{"formula": "Cu3Au-type TaIr3", "observed": "volume = 14.70 Å³/atom (diffraction)", "xc": "LDA", "volume [Å³ per atom]": 14.3}
{"formula": "SiGe", "sg": "Cm", "case": "-0.8% biaxial strain in the (010) plane", "xc": "PBE", "longest distance from Si to its first shell of neighbours [Å]": 2.425, "strain normal to the (010) plane [%]": 0.371}
{"formula": "InCuAl2O4", "sg": "P-6m2", "xc": "r2SCAN", "shear modulus (Hill average) [GPa]": 93.74, "Young's modulus (Hill average) [GPa]": 238.9, "elastic constant C11 [GPa]": 329.4, "elastic constant C12 [GPa]": 87.88, "elastic constant C13 [GPa]": 63.58, "elastic constant C33 [GPa]": 520.2}
{"formula": "V7MnO12F4", "sg": "Amm2", "xc": "PBE+U", "formation energy [eV per atom]": -2.62}
{"formula": "TiMoSeS", "sg": "P3m1", "case": "+1.5% uniaxial strain along [11-20]", "xc": "r2SCAN", "density of states within about 0.2 eV of the Fermi level [states/eV per atom]": 0.675, "mean Fermi velocity [10⁵ m/s]": 3.910}
{"formula": "2H-WS2", "sg": "P63/mmc", "observed": "band gap = 1.35 eV (indirect)", "xc": "GW (G₀W₀@PBE)", "computed band gap [eV]": 1.46}
{"formula": "Sb2AsPSe8", "case": "atomically thin sheet", "xc": "r²SCAN+D4", "computed smallest direct gap [eV]": 0.746}
{"formula": "BAlSb2", "sg": "R3m", "case": "+1% biaxial strain in the (0001) plane", "xc": "PBE", "computed band gap [eV]": 0.00}
{"formula": "PtFe", "sg": "Pm-3m", "case": "at 7.5 GPa", "observed": "PtFe (P4/mmm) at ambient pressure: saturation moment per atom = 1.7 μB (magnetization)", "xc": "LDA", "net magnetic moment [μB per atom]": 1.70}
{"formula": "MgCdZnO3", "sg": "P3m1", "xc": "PBEsol", "bulk modulus [GPa]": 119}
{"formula": "LaScO3", "sg": "P63/mmc", "case": "+2% uniaxial strain along [0001]", "observed": "unstrained LaScO3 (Pnma): volume = 13.31 Å³/atom (diffraction)", "xc": "PBEsol", "volume [Å³ per atom]": 14.9}
{"formula": "MgSnN2", "sg": "R3m", "observed": "MgSnN2 (alloy, Fm-3m): band gap = 2.3 eV", "xc": "PBEsol0", "computed smallest direct gap [eV]": 1.201}